DFT results

Within DFT (PBEsol), Sr<sub>2</sub>FeO<sub>3</sub>Cl (P4/nmm) (-3% uniaxial strain parallel to [110]) (remark: doubtful) is found to have a DOS within ~0.4 eV of E<sub>F</sub> of 0.306 states/eV per atom and an electron spin polarization in an energy window around E<sub>F</sub> of -59.20 %.
Within DFT-LDA, half-Heusler YNiBi (F-43m) is found to have a Poisson's ratio ν<sub>H</sub> in the Hill approximation of 0.250, a longitudinal sound speed in the polycrystalline material of 4.419 km/s, a polycrystalline transverse sound velocity of 2.550 km/s and a θ<sub>D</sub> from the mean sound velocity of 304.6 K.
LaY<sub>3</sub>Co<sub>4</sub>Si<sub>4</sub> (P4mm) was studied in DFT (PBE), where its a equals 4.008 Å and its cell length c equals 13.57 Å.
Experimentally, unstrained SrTiO3 (cubic perovskite, Pm-3m) has a smallest direct gap of 3.77 eV (single crystal, 300 K, spectroscopic ellipsometry). Within HSE06 hybrid DFT, cubic strontium titanate (+1.5% axial strain along [111] at fixed cross-section) is found to have a theoretical direct gap E<sub>g</sub>,dir of 3.699 eV.
WCu<sub>5</sub> (P6<sub>3</sub>22) (at a pressure of 6 GPa) was studied in WC, where its DOS within ~0.4 eV of E<sub>F</sub> equals 0.635 states/eV per atom.
Within r2SCAN meta-GGA, CsRbSn<sub>2</sub>Br<sub>6</sub> (P4/mmm) ((100) plane strained biaxially by +3%) is found to have a volume per atom of 41.7 Å3/atom.
Within DFT (PBEsol), CaHoPd<sub>2</sub> (Fm-3m) ((001) plane strained biaxially by -1.5%) (remark: not the ground state; doubtful) is found to have a D(E<sub>F</sub>) of 2.236 states/eV per atom.
AuCu I ((001) plane strained biaxially by +0.5%) was studied in r2SCAN meta-GGA (remark: without LO-TO splitting), where its highest-frequency Γ mode without LO–TO splitting equals 190 cm-1.
VWN2 (P-3m1) was studied in DFT-LDA, where its DOS within ~0.2 eV of E<sub>F</sub> equals 0.486 states/eV per atom, its Fermi-surface average of v<sub>F</sub> equals 5.047 10⁵ m/s, its VRH shear modulus G equals 252.3 GPa, its Young's modulus (Voigt–Reuss–Hill average) equals 625.6 GPa, its C<sub>11</sub> equals 652.5 GPa and its C<sub>12</sub> equals 267.2 GPa.
Experiment gives unstrained NbC (Fm-3m) a volume of 11.16 Å³/atom (diffraction). rocksalt niobium carbide ((001) plane strained biaxially by -1.6%) was studied in DFT (PBEsol), where its volume per atom equals 10.7 Å3/atom.
AlH3 (R-3c) was studied in DFT-LDA (remark: without LO-TO splitting), where its highest-frequency Γ mode without LO–TO splitting equals 1880 cm-1.
Within r2SCAN meta-GGA, In2Ge2O7 (Fd-3m) (+1% biaxial strain in the (110) plane) is found to have a crystallographic density D<sub>x</sub> of 6.930 g/cm^3, a mean nearest-neighbour distance of 1.946 Å, a shortest bond length from In to its first coordination sphere of 2.111 Å, a longest center-to-vertex distance in the In coordination polyhedron of 2.122 Å and a strain perpendicular to the (110) plane of -0.921 %.